DFT results

Q: What does PBEsol give for θ-Al2O3 (space group C2/m) (-2% biaxial strain in the (001) plane)?
A: The cell length a is 11.57 Å, the length of lattice vector b is 2.863 Å, the lattice parameter c is 5.708 Å, the mass density is 3.692 g/cm³, the average nearest-neighbor distance is 1.781 Å and the shortest center-to-vertex distance in the O coordination polyhedron is 1.749 Å.
When Al2O3 (C2/m) is measured, a = 11.86, c = 5.63 Å (powder, X-ray diffraction, on the paper's own axes). When unstrained Al2O3 (θ, monoclinic, C2/m) is measured, the density is 3.56 g/cm³.

Q: What does PBEsol give for rhombohedral TiHfCN (space group R3m, No. 160)?
A: The cell length a is 3.125 Å, the lattice parameter c is 15.24 Å, the mass density is 9.757 g/cm³ and the average nearest-neighbor distance is 2.186 Å.

Q: What does PBE give for rhombohedral MgY4ScOs2 (space group R-3m, No. 166) (at 1.5 gigapascals)?
A: The cell length a is 4.985 Å, the lattice parameter c is 24.59 Å, the mass density is 7.584 g/cm³, the average nearest-neighbor distance is 3.032 Å, the shortest center-to-vertex distance in the Os coordination polyhedron is 3.017 Å and the d_max from Os to its first coordination shell is 3.577 Å.

Task: estimate the r2SCAN result for B2 CsI.
Answer: cell length a 4.614 Å, mass density 4.393 g/cm³, average nearest-neighbor distance 3.996 Å, shortest center-to-vertex distance in the Cs coordination polyhedron 3.996 Å and d_max from Cs to its first coordination shell 3.996 Å
In experiments on it, a = 4.571 Å (CsCl type) and the density is 4.53 g/cm³ (undoped).

Task: estimate the PBE result for beta-MoGe2 (+1% (001) biaxial strain).
Answer: cell length a 3.367 Å, lattice parameter c 8.247 Å, mass density 8.567 g/cm³, average nearest-neighbor distance 2.691 Å, shortest center-to-vertex distance in the Mo coordination polyhedron 2.730 Å and d_max from Mo to its first coordination shell 2.788 Å
When unstrained MoGe2 (β, I4/mmm) is measured, a = 3.313, c = 8.195 Å (X-ray diffraction). When unstrained MoGe2 (β, MoSi2 type, I4/mmm) is measured, the density is 8.91 g/cm³ (X-ray).

Task: estimate the PBE result for TiO2 (anatase) (at 12 gigapascals).
Answer: cell length a 3.770 Å, lattice parameter c 9.258 Å, mass density 4.031 g/cm³, average nearest-neighbor distance 1.917 Å, shortest center-to-vertex distance in the O coordination polyhedron 1.917 Å and d_max from O to its first coordination shell 1.968 Å
Experiment gives TiO2 (anatase, I41/amd) at ambient pressure a = 3.79, c = 9.51 Å and a density of 3.84 g/cm³ (specific gravity).

Task: estimate the rev-vdW-DF2 result for trigonal Ge2Al2Te5 (space group P-3m1, No. 164) (at 1 gigapascals).
Answer: cell length a 4.076 Å, lattice parameter c 16.57 Å, mass density 5.831 g/cm³, average nearest-neighbor distance 2.845 Å, shortest center-to-vertex distance in the Al coordination polyhedron 2.723 Å and d_max from Al to its first coordination shell 2.980 Å

Q: What does PBE give for monoclinic CdZn2O3 (space group Cm, No. 8) (+0.75% uniaxial deformation along [100])?
A: The cell length a is 12.58 Å, the length of lattice vector b is 3.371 Å, the lattice parameter c is 8.027 Å, the mass density is 5.857 g/cm³, the average nearest-neighbor distance is 2.032 Å and the shortest center-to-vertex distance in the O coordination polyhedron is 1.965 Å.

Task: estimate the r2SCAN result for monoclinic ScAlN2 (space group Cm, No. 8) (+3% uniaxial deformation along [001]).
Answer: cell length a 5.801 Å, length of lattice vector b 9.987 Å, lattice parameter c 5.076 Å, mass density 3.386 g/cm³, average nearest-neighbor distance 1.941 Å and shortest center-to-vertex distance in the Sc coordination polyhedron 2.065 Å

Task: estimate the rVV10 result for hexagonal GaN (space group P6_3/mmc, No. 194) (at 1.5 gigapascals).
Answer: cell length a 3.221 Å, lattice parameter c 6.749 Å, mass density 4.587 g/cm³, average nearest-neighbor distance 1.859 Å and minimum nearest-neighbour distance for Ga 1.859 Å
Experiment gives GaN (wurtzite, P63mc) at ambient pressure a density of 6.15 g/cm³ (300 K).

Q: What does PBEsol give for orthorhombic GaAl2N3 (space group Immm, No. 71) (-0.8% uniaxial deformation along [100])?
A: The cell length a is 2.882 Å, the length of lattice vector b is 4.122 Å, the lattice parameter c is 8.711 Å, the mass density is 5.317 g/cm³, the average nearest-neighbor distance is 2.025 Å and the shortest center-to-vertex distance in the N coordination polyhedron is 2.010 Å.

Q: What does PBE give for Ba2Ti2Co2As4O (space group I4/mmm)?
A: The cell length a is 4.038 Å, the lattice parameter c is 27.06 Å, the mass density is 6.051 g/cm³, the average nearest-neighbor distance is 2.510 Å, the shortest center-to-vertex distance in the Ti coordination polyhedron is 2.019 Å and the d_max from Ti to its first coordination shell is 2.019 Å.